Calculated properties

Experiment gives EuZnIn (alloy, Imma) a saturation moment per atom of 2.333 μB (in a saturating field, 5 K, magnetisation). According to r2SCAN, orthorhombic EuZnIn (space group Pnma, no. 62) has a net magnetic moment of 0.00 μB/atom.

At the isotropic Eliashberg theory in r2SCAN level, trigonal Ba3Al2Ge4 (space group P31m, no. 157) shows a superconducting temperature by isotropic Eliashberg theory of 7.2 K.

At the Boltzmann equation in r2SCAN+U, with Tl's mass set to 39 level, TlTiVO5 (space group Pna21) (temperature: 300, mass of: Tl, mass: 39.0) shows a share of the lattice thermal conductivity that is tunnelling between modes at 300 K by the Boltzmann equation in r2SCAN+U, with one element's mass changed of 66.89 %, a share of the heat-carrying phonons' scattering that is by four-phonon collisions at 300 K by the Boltzmann equation in r2SCAN+U, with one element's mass changed of 16.9 %, a free path beyond which half of the heat is carried at 300 K by the Boltzmann equation in r2SCAN+U, with one element's mass changed of 5.8 nm, a lattice thermal conductivity along a at 300 K by the Boltzmann equation in r2SCAN+U, with one element's mass changed of 0.92 W/(m K), a lattice thermal conductivity along b at 300 K by the Boltzmann equation in r2SCAN+U, with one element's mass changed of 1.00 W/(m K) and a lattice thermal conductivity along c at 300 K by the Boltzmann equation in r2SCAN+U, with one element's mass changed of 1.06 W/(m K).

According to r2SCAN+rVV10, Ca3Bi2Te6 (space group R-3m) has a density of 5.88 g/cm³, an energy above competing phases of 15 meV/atom and a cohesive energy of 3.59 eV/atom.